In experiments on SrO (Fm-3m), the smallest direct gap is 5.79 eV (NaCl type, single crystal, 2 K, direct gap at X point). At the GW (G₀W₀@PBE) level, rocksalt SrO shows a calculated lowest direct band-gap energy E_dir of 5.044 eV. Measurements on unstrained ZnS (β, F-43m) find a band gap of 3.54 eV (300 K). According to GLLB-SC, zinc-blende ZnS (space group F-43m) (+2% biaxial strain in the (001) plane) has a calculated lowest direct band-gap energy E_dir of 3.545 eV. When Al2GaN3 (alloy, P63mc) is measured, the band gap is 4.87 eV (film, optical transmittance and reflectance). At the PBEsol level, orthorhombic Al2GaN3 (space group Immm) shows a calculated lowest direct band-gap energy E_dir of 2.803 eV. In experiments on Al0.5In0.5N (alloy, wurtzite, P63mc), the optical gap is 2.56 eV (film, sputtered on sapphire, degenerate n-type 10^20-10^21 cm-3, Burstein-Moss shifted). According to r2SCAN+rVV10, rhombohedral InAlN2 (space group R3m) (+1% biaxial strain in the (0001) plane) has a calculated lowest direct band-gap energy E_dir of 1.246 eV. Experiment gives unstrained GaAs (zincblende, F-43m) a band gap of 1.42 eV (300 K, spectroscopic ellipsometry). According to HSE06@PBE, zincblende GaAs (space group F-43m) (+1.5% biaxial strain in the (111) plane) has a calculated lowest direct band-gap energy E_dir of 0.730 eV. In the lab, ZnTe (F-43m) shows a band gap of 2.28 eV (298 K). According to GLLB-SC, sphalerite ZnTe has a calculated lowest direct band-gap energy E_dir of 2.095 eV. When BeTe (F-43m) is measured, the smallest direct gap is 4.1 eV (zinc blende, 300 K, optical reflection). According to WC, BeTe (space group F-43m) has a calculated lowest direct band-gap energy E_dir of 3.623 eV. According to PBEsol0, tetragonal GaBAs2 (space group P-4m2) (+2% biaxial strain in the (001) plane) has a calculated lowest direct band-gap energy E_dir of 1.922 eV.